Computed values

Task: estimate the r2SCAN+D3(BJ) result for 3R-WS2 [R3m] (+4.5% biaxial strain in the (0001) plane).
Answer: volume 19 Å³ per atom
As measured, unstrained WS2 (R3m) has a volume of 17.74 Å³/atom (diffraction).